First-principles data

With PBEsol, we obtain for TiNb (Cmmm) an average DOS within approximately ±0.2 eV of the Fermi level of 1.653 states/eV per atom and an avg. Fermi velocity v$_F$ of 3.672 10⁵ m/s.

Calculations on SnAl$_7$Te$_2$Se$_2$S$_4$ (P3m1) (near configuration) with PET-OMAD-S+D3(BJ) (machine-learned potential) yield an energy of the pair relative to the two isolated defects of 1.117 eV.

With MACE-MPA-0 (machine-learned potential), we obtain for a neutral V vacancy in V (Im-3m) (32-atom cell, from the pure elements) an energy of formation of 2.72 eV. Measurements on V (Im-3m) find a vacancy formation energy of 2.1 eV (monovacancy formation enthalpy, positron annihilation).

Calculations on a film with its surfaces parallel to the (001) planes of NiY (thickness ≈ 11 Å, Si substituted for the outermost Ni) with PBEsol yield a calculated band gap E$_g$ of 0.00 eV.

With PBEsol, we obtain for a film with its surfaces parallel to the (11$\bar{2}$0) planes of Si$_3$C (thickness ≈ 8 Å, Ge substituted for the outermost Si) an average nearest-neighbor distance of 2.002 angstrom, an out-of-plane distance between the outermost atoms of 8.217 angstrom and a separation between a replacement atom and the closest atom in the rest of the thin film of 2.455 angstrom.

Calculations on MoGeSi (Pmn2$_1$) with MACE-MPA-0 (machine-learned potential) yield a lowest optical phonon frequency at Γ (imaginary shown as negative) of 115.5 1/cm.

Calculations on tin replacing gallium (site 3 of 3) in AlGaAs$_2$ (P3m1) (1 of 9 replaced) with PBEsol yield a substitution energy of 1.17 eV.

With PW91, we obtain for Co2NiSi6 (P-3m1) an average DOS within approximately ±0.4 eV of the Fermi level of 0.226 states/eV per atom.

Calculations on HfMoZrTi2N5 (Cm) with r²SCAN yield an E$_{form}$ of -1.59 eV/atom.

Calculations on the (001) surface of NbV2Si6 (C222) (6.4 Å film) with PET-OMAD-S (machine-learned potential) yield a γ$_{surf}$ of 2.21 J/m².

Calculations on Al$_2$GaTl (P2/m) with PBE (remark: doubtful: it includes the strain energy of another functional's geometry) yield an energy of mixing ΔE$_{mix}$ (reference states: GaAl and TlAl, both in space group R$\bar{3}$m) of 56.82 meV/atom.

With PBE+D3(BJ), we obtain for GaInS$_2$ (R3m) an a-axis length of 3.729 angstrom and a c of 23.58 angstrom.

With B3LYP, we obtain for copper chromium disulfide (R3m) (+3% biaxial strain in the (0001) plane) (remark: doubtful) a calculated widest gap in the density of states around E$_F$ of 1.679 eV and a calculated gap between the highest occupied and lowest unoccupied levels of 1.679 eV. Experiment gives CuCrS2 (R3m) a band gap of 0.83 eV (nanostructure, UV-vis-NIR absorption).

With optB88-vdW, we obtain for PdIrGe (P4/nmm) an average DOS within approximately ±0.4 eV of the Fermi level of 0.686 states/eV per atom.

With PBEsol, we obtain for a (001)-oriented surface of cubic dititanium carbide (film 8.5 angstroms in thickness) a calculated band gap E$_g$ of 0.00 eV.

Calculations on PbFe$_8$SbAs$_2$ (I4mm) with MACE-MPA-0 (machine-learned potential) yield a polycrystalline shear modulus in the Voigt-Reuss-Hill approximation of 27.86 GPa, a polycrystalline Young's modulus (Hill) of 74.17 GPa and a highest zone-center phonon frequency of the computed cell of 214.9 1/cm.

With vdW-DF-cx, we obtain for V$_3$Nb$_2$TaN$_6$ (P31m) (remark: doubtful: it includes the strain energy of another functional's geometry) an energy of mixing ΔE$_{mix}$ (reference states: NbVN$_2$ and TaVN$_2$, both in space group P3m1) of -0.106 meV/atom.

Calculations on Al$_2$InYO$_6$ (R3) with HSE06@PBE yield a calculated band gap E$_g$ of 5.12 eV.

With PBEsol, we obtain for Ta3Cu (Pm-3m) an average DOS within approximately ±0.2 eV of the Fermi level of 1.160 states/eV per atom and an avg. Fermi velocity v$_F$ of 3.829 10⁵ m/s.

With PBE, we obtain for the (11-20) surface of Sn2SSe (R-3m) (8.4 Å film) a γ$_{surf}$ of 0.13 J/m².

With PBE, we obtain for a (110)-oriented surface of LiGe (I4$_1$/a) (film 7.0 angstroms in thickness) a workfunction of 3.59 eV.

Calculations on ReMoS$_4$ (Cm) with PBE+D3(BJ) yield an a-axis length of 12.14 angstrom, a lattice constant b of 3.115 angstrom, a c of 5.460 angstrom, a mass per unit volume of 6.678 g/cm³, an average nearest-neighbor distance of 2.385 angstrom and a lattice parameter β (conventional cell) of 98.75 degrees.

Calculations on yttrium(III) oxide (R$\bar{3}$c) with optB88-vdW (remark: doubtful: it includes the strain energy of another functional's geometry) yield an E$_{form}$ of -4.01 eV/atom. Experimentally, Y2O3 (Ia-3) has a formation enthalpy of -1908.5 kJ/mol, or -3.9561 eV/atom.

Calculations on In$_2$CuAu$_3$ (P4mm) with SevenNet-0 (machine-learned potential) yield a lowest optical phonon frequency at Γ (imaginary shown as negative) of 33.67 1/cm.